First-principles data

Task: estimate the PBEsol result for AgIn (P4mm) (starting from the P4mm structure).
Answer: average volume per atom 20.1 Å³/atom

Q: What does r2SCAN give for AgS8Sc5 (F-43m) (ε_biax = -1% in the (111) plane)?
A: The average volume per atom is 21.9 Å³/atom.

Q: What does SevenNet-0 (machine-learned potential) give for CuIn3Zr4 (P4/mmm)?
A: The frequency of the lowest Γ-point optical mode (negative values denote imaginary frequencies) is 44.83 cm-1.

Task: estimate the CHGNet 0.3.0 (machine-learned potential) result for Ba3Ti2O3S4 (P63).
Answer: compression modulus 36 GPa

Task: estimate the r2SCAN+SOC result for Ti4Se7Te (P3m1) (remark: doubtful: it includes the strain energy of another functional's geometry).
Answer: formation energy -1.24 eV per atom

Q: What does HSE06 give for AlAs3Ga5P3 (P3m1) (remark: doubtful: it includes the strain energy of another functional's geometry)?
A: The formation energy is -0.52 eV per atom.

Q: What does HSE06 give for AgMg2Zr (I4/mmm)?
A: The theoretical band-gap energy is 0.00 eV.

Q: What does HSE06+D3(BJ) give for C14H4S12 (P-1) (under an applied pressure of 6 GPa)?
A: The theoretical min. direct gap is 1.480 eV.

Q: What does HSE06 give for BaIrSrZn6 (P3m1)?
A: The N(E) within ~0.2 eV of EF is 0.425 states/eV per atom.

Q: What does MACE-MPA-0 (machine-learned potential) give for CMgSeSn (Aem2)?
A: The compression modulus is 69 GPa.

Task: estimate the MACE-MPA-0 (machine-learned potential) result for Co2MoNi3 (P-6m2) (remark: without LO-TO splitting).
Answer: highest phonon wavenumber at q = 0 (without LO–TO splitting) 259 cm-1

Task: estimate the MACE-MPA-0 (machine-learned potential) result for CaCsI3 (Cmcm).
Answer: frequency of the lowest Γ-point optical mode (negative values denote imaginary frequencies) 29.24 cm-1

Task: estimate the PET-MAD-S 1.6+D3(BJ) (machine-learned potential) result for C10H10Br6IN2P (C2/m) (remark: without LO-TO splitting).
Answer: highest phonon wavenumber at q = 0 (without LO–TO splitting) 3204 cm-1

Q: What does r2SCAN give for CHfMn (P-62m)?
A: The a-axis lattice constant is 6.108 Å, the c-axis lattice parameter is 3.081 Å, the theoretical density is 12.28 g/cc and the mean nearest-neighbor separation is 2.276 Å.

Task: estimate the PBEsol result for Cs2F4Ni (I4/mmm).
Answer: formation energy -2.31 eV per atom

Task: estimate the r2SCAN result for ordered In0.5Al3.5NP3 (Pmm2) (ε_[010] = -1.2%, uniaxial).
Answer: theoretical band-gap energy 0.00 eV

Q: What does r2SCAN+D3(BJ) give for C22H12S4 (P-1)?
A: The a-axis lattice constant is 5.900 Å, the length of lattice vector b is 7.768 Å, the c-axis lattice parameter is 18.07 Å, the theoretical density is 1.645 g/cc and the mean nearest-neighbor separation is 1.232 Å.
Measurements on it find a = 5.929, b = 7.85, c = 18.07 Å (single crystal, 93.2 K, single-crystal X-ray diffraction, on the paper's own axes).

Task: estimate the r2SCAN result for C4H14Br2CoN2O6 (P2_1/c) (at the lattice parameters of C4H14Cl2CoN2O6).
Answer: frequency of the lowest Γ-point optical mode (negative values denote imaginary frequencies) 35.26 cm-1

Q: What does LDA (VWN) give for At2Ca (P-3m1) (ε_biax = +2% in the (0001) plane)?
A: The reciprocal of the direction-averaged inverse hole effective mass is 0.549 m_0.

Q: What does r2SCAN give for Mo11W (Immm) (applied [001]–[010] shear of +5.4%)?
A: The mean nearest-neighbor separation is 2.662 Å, the d_min(W–first shell) is 2.669 Å and the distance from W to its farthest first-shell neighbor is 2.802 Å.

Task: estimate the PET-MAD-S 1.6 (machine-learned potential) result for Ag5Sn2 (P-1) (ε_biax = -0.8% in the (010) plane).
Answer: average volume per atom 19.4 Å³/atom

Task: estimate the PBEsol result for Pt7Y (Fm-3m).
Answer: average volume per atom 15.8 Å³/atom

Task: estimate the PET-MAD-S 1.6 (machine-learned potential) result for As3BiK6Na6 (Cm).
Answer: frequency of the lowest Γ-point optical mode (negative values denote imaginary frequencies) 43.84 cm-1

Task: estimate the r2SCAN result for Cd2Pb3Te5 (R-3m).
Answer: theoretical band-gap energy 0.24 eV